Computed values

* Ba2PrGaSe5 (space group #36): HSE06 with spin-orbit coupling where it matters (remark: without spin-orbit coupling) conduction-band effective mass 0.28 m₀
* Sc4AgCd3 (space group P4/mmm): r2SCAN, with independent particles Im(ñ) of the film at 248 nm 1.75, n (film, λ = 248 nm) 2.27
* HfSi2O6 (space group #15): HSE06, on the structure from r2SCAN high-frequency dielectric constant (HSE06) 2.83
* Ba2EuCu3O7 (space group Pmmm): r²SCAN maximum local moment m_max 6.02 μB, J_s 0.00 T, abs(P(E_F)) 0.00 %, energy of the lowest non-ferromagnetic order relative to the ferromagnetic state -55 meV per magnetic atom
* HgIn4As4Se (space group #160): r2SCAN+rVV10 (remark: without scattering by electrons) BTE-calculated LTC along the a axis at 300 K using r2SCAN 3.52 W/m·K, κ_lat,b (300 K, BTE, r2SCAN) 3.52 W/m·K, lattice thermal conductivity along [001] at 300 K obtained by solving the BTE with r2SCAN force constants 1.15 W/m·K, r2SCAN-BTE orientationally averaged lattice thermal conductivity at 300 K in the isotopically pure limit 2.74 W/m·K, maximum directional lattice thermal conductivity at 300 K from the Boltzmann transport equation with r2SCAN 3.52 W/m·K
* Ag2HgGeTeS3 (space group #1): HSE06 calculated minimum direct energy gap 1.45 eV
* Ba4Hf3O10 (space group #139): r²SCAN calculated VBM–CBM gap 4.2 eV
* MgBeSn2P4 (space group #82): HSE06 minimum vertical separation between the two lowest conduction bands near the CBM (HSE06, up to 5 eV) 0.04 eV
* CuZn2GaTe4 (space group #121): Boltzmann equation in r2SCAN+rVV10 off-diagonal share of the lattice thermal conductivity at 300 K from r2SCAN Boltzmann transport 1.07 %, highest-to-lowest directional ratio of lattice thermal conductivity κ_l at 300 K obtained by solving the BTE with r2SCAN force constants 1.01, worst-direction phonon thermal conductivity k_ph at 300 K (Boltzmann transport, r2SCAN) 12.98 W/m·K, average relative linewidth ⟨Γ/ω⟩ at 300 K from the r2SCAN phonon Boltzmann equation 1.00 %, κ_l,avg (300 K, phonon BTE, r2SCAN) 13.06 W/m·K
* cubic antiperovskite Ca3SbN: Boltzmann equation in the hybrid HSE06 relative coherence contribution to the lattice thermal conductivity at 300 K (BTE, HSE06) 4.67 %, ratio of largest to smallest principal lattice thermal conductivity at 300 K from the phonon Boltzmann equation at the HSE06 level 1.00, lowest directional lattice thermal conductivity at 300 K from the Boltzmann transport equation with HSE06 6.85 W/m·K, HSE06-BTE average phonon linewidth normalized by frequency at 300 K 1.66 %, average lattice thermal conductivity at 300 K from the Boltzmann transport equation (HSE06) 6.85 W/m·K, orientation-averaged phonon thermal conductivity at 300 K for a crystallite size of 50 nm, calculated with the HSE06 hybrid functional 4.4 W/m·K
* ZnCrO4 (space group #63): HSE06+D3 volume per atom 12 Å3/atom
* CsSmO2 (space group #194): r²SCAN E_f -2.8 eV per atom
* HfMoTc2 (space group #225): r²SCAN E_f -0.3 eV per atom
* perovskite GdScO3: r2SCAN, with HSE06's ε∞ static dielectric constant ε_0 26; vs measured: static permittivity 23.8 (capacitance at room temperature)
* Ag2CuCoO4 (space group #10), spin-restricted: r2SCAN+U+rVV10 density 7.42 g/cm3, total density of states (TDOS) at E_F 0.374 per eV per atom
* ordered Mg0.5Hg0.25Zn0.25Se (space group #121): Boltzmann equation in r2SCAN+rVV10 off-diagonal share of the lattice thermal conductivity at 300 K from r2SCAN Boltzmann transport 4.00 %, highest-to-lowest directional ratio of lattice thermal conductivity κ_l at 300 K obtained by solving the BTE with r2SCAN force constants 1.22, worst-direction phonon thermal conductivity k_ph at 300 K (Boltzmann transport, r2SCAN) 2.04 W/m·K, average relative linewidth ⟨Γ/ω⟩ at 300 K from the r2SCAN phonon Boltzmann equation 2.10 %, average κ_lat (r2SCAN+vdW, 300 K) 2.34 W/m·K
* orthorhombic Y2TiO5: r²SCAN density 4.74 g/cm3, decomposition energy (negative if stable) -20 meV atom⁻¹, crystal binding energy relative to isolated atoms 7.13 eV per atom
* La4In4O11 (space group #1): r²SCAN BTE-calculated LTC along the a axis at 300 K using r2SCAN 2.04 W/m·K, κ_lat,b (300 K, BTE, r2SCAN) 1.85 W/m·K, lattice thermal conductivity along [001] at 300 K obtained by solving the BTE with r2SCAN force constants 1.91 W/m·K, Λ at κ_cum/κ_L = 0.5 (r2SCAN phonon BTE, 300 K) 33.2 nm, r2SCAN-BTE orientationally averaged lattice thermal conductivity at 300 K in the isotopically pure limit 1.94 W/m·K, Γ_4ph/Γ_total of heat-carrying phonons at 300 K (r2SCAN, BTE) 13.5 %
* LuVO3 (space group Pnma): r2SCAN+U E_f -3.3 eV per atom
* Ce3Sn7 (space group #65): r²SCAN density 7.56 g/cm3, decomposition energy (negative if stable) -5 meV atom⁻¹, crystal binding energy relative to isolated atoms 4.10 eV per atom, total density of states (TDOS) at E_F 0.58 per eV per atom
* In5SnSb3Te (space group #1): r²SCAN (remark: without scattering by electrons) BTE-calculated LTC along the a axis at 300 K using r2SCAN 5.86 W/m·K, κ_lat,b (300 K, BTE, r2SCAN) 5.92 W/m·K, lattice thermal conductivity along [001] at 300 K obtained by solving the BTE with r2SCAN force constants 5.87 W/m·K, r2SCAN-BTE orientationally averaged lattice thermal conductivity at 300 K in the isotopically pure limit 5.94 W/m·K, maximum directional lattice thermal conductivity at 300 K from the Boltzmann transport equation with r2SCAN 5.97 W/m·K
* IrAl3 (space group P63/mmc), gap: HSE06, wavelength: 193, period: 100, width: 30, height: 150: Meep, on r2SCAN WGP extinction ratio at λ = 193 nm 25.4 dB, wire grid polariser transmission at 193 nm 37 %
* CrP2O7 (space group P21): r2SCAN+U thermal-conductivity-weighted median phonon mean free path Λ_50 at 300 K (Boltzmann transport, r2SCAN with Hubbard U) 19.2 nm, 4-phonon to total scattering rate ratio τ_4ph⁻¹/τ_tot⁻¹ for heat-carrying modes (phonon BTE, r2SCAN+U, 300 K) 17.8 %, increase in κ_L for isotopically pure versus natural material at 300 K in r2SCAN+U 0.13 %
* ZrSnSe4 (space group #164), temperature: 300: Boltzmann equation in r2SCAN+rVV10 (remark: relaxed again to a c axis 9% shorter than its try's) κ_l,avg (300 K, phonon BTE, r2SCAN) 7.04 W/m·K, worst-direction phonon thermal conductivity k_ph at 300 K (Boltzmann transport, r2SCAN) 1.29 W/m·K, highest-to-lowest directional ratio of lattice thermal conductivity κ_l at 300 K obtained by solving the BTE with r2SCAN force constants 7.70, average relative linewidth ⟨Γ/ω⟩ at 300 K from the r2SCAN phonon Boltzmann equation 1.71 %, off-diagonal share of the lattice thermal conductivity at 300 K from r2SCAN Boltzmann transport 1.55 %